Simulation summary

rhombohedral CsCuF6 (space group R-3, #148), +0.5% isotropic strain within the (10-10) plane by PBEsol+DMFT => calculated electronic band gap 1.3 eV
triclinic C12H14Cl4N4O2Pt (space group P-1, #2), 1.5 GPa by MVS => calculated electronic band gap 2.0 eV
monoclinic MnCoSi2 (space group P21, #4) by SOGGA => calculated electronic band gap 0.0 eV
rhombohedral KRhSe2 (space group R-3m, #166), -1% [0001] uniaxial strain by DFT-r2SCAN => calculated electronic band gap 1.0 eV
RbMgCrCl6 (space group P312), on the lattice of RbMgCrBr6 by SCAN => calculated electronic band gap 3.0 eV
tetragonal LaAg2SbO2Se2 (space group P4mm, #99) by LAK => calculated electronic band gap 0.3 eV
monoclinic C6H8As2 (space group P21/c, #14) by HSE06+D3 => calculated electronic band gap 1.8 eV
trigonal PdAuAl2 (space group P-3m1, #164) by HSE12s => calculated electronic band gap 0.0 eV
monoclinic C7H7NO2S4 (space group P21/c, #14) by optB88-vdW => calculated electronic band gap 1.3 eV
AlB2N2As (space group Fmm2) by DFT-HSE06 => calculated electronic band gap 1.7 eV
Ag5PdAl (space group P1) by DFT (LDA) => calculated electronic band gap 0.0 eV
NaAgBaCoV2O8 (space group P3m1) by rMS-RPBEl => calculated electronic band gap 0.0 eV
chalcopyrite MgSiAs2 (space group I-42d), +1.5% shear strain between [100] and [001] by CAM-B3LYP => calculated electronic band gap 4.5 eV; vs expt.: unstrained MgSiAs2 (I-42d): band gap = 1.83 eV
tetragonal Rb2TeCl4Br2 (space group I4/mmm, #139), +0.8% [110] uniaxial strain by DFT-HSE06 => calculated electronic band gap 3.0 eV
monoclinic In2Al4PSb5 (space group Cm, #8), -3.6% isotropic strain within the (001) plane by PBEsol+D3 => calculated electronic band gap 0.4 eV
orthorhombic AgHg5Cu (space group Imm2, #44), keeping the AgAu5Cu lattice by DFT-HSE06 => calculated electronic band gap 0.0 eV
monoclinic ordered Ga0.5Al0.5As0.5Sb0.5 (space group P2/m, #10) by DFT-r2SCAN => calculated electronic band gap 0.0 eV
orthorhombic MgLa3N (space group Pmmm, #47) by DFT-r2SCAN => calculated electronic band gap 0.0 eV
MnNi3 (space group Pmmn) by DFT-r2SCAN => calculated electronic band gap 0.0 eV; vs expt.: MnNi3 (ordered fcc, Pm-3m): band gap = 0 eV (metallic, no gap)
CdAuF5 (space group P-1), -2.25% biaxial strain in the (001) plane by DFT-HSE06 => calculated electronic band gap 4.2 eV
tetragonal NbAg (space group P4/nmm, #129) by MS-B86bl => calculated electronic band gap 0.0 eV
rhombohedral ordered Cd0.75Mg0.25S0.5Te0.5 (space group R3m, #160) by WC (remark: doubtful: the gap is so narrow that the bands may be crossed or inverted) => calculated electronic band gap 0.1 eV
monoclinic MoReS2Te2 (space group Cm, #8), strained +2.4% in shear between [001] and [010] by HSE06+D3(BJ) => calculated electronic band gap 0.0 eV
orthorhombic ZrMnPt2 (space group Pmmm, #47) by r2SCAN-L (remark: not the ground state) => calculated electronic band gap 0.0 eV
orthorhombic MgSe2 (space group Pnnm, #58) by DFT-HSE06 => calculated electronic band gap 2.1 eV
monoclinic Pb2ZnO2Cl2 (space group C2/m, #12) by B1WC => calculated electronic band gap 3.5 eV
trigonal In3Ga2BSb6 (space group P3m1, #156), +2% isotropic strain within the (11-20) plane by DFT-r2SCAN => calculated electronic band gap 0.0 eV
PbNS3 (space group R-3) by DFT-HSE06 => calculated electronic band gap 0.0 eV
Mg3CdHf4Au6 (space group Pm) by rVV10 => calculated electronic band gap 0.0 eV
monoclinic In3GaAl2As6 (space group Cm, #8) by DFT-HSE06 => calculated electronic band gap 1.2 eV
YLu2As3 (space group I4/mmm) by DFT-r2SCAN => calculated electronic band gap 0.0 eV
RuCo2Ni (space group Cm), +4.5% biaxial strain in the (010) plane by DFT-r2SCAN => calculated electronic band gap 0.0 eV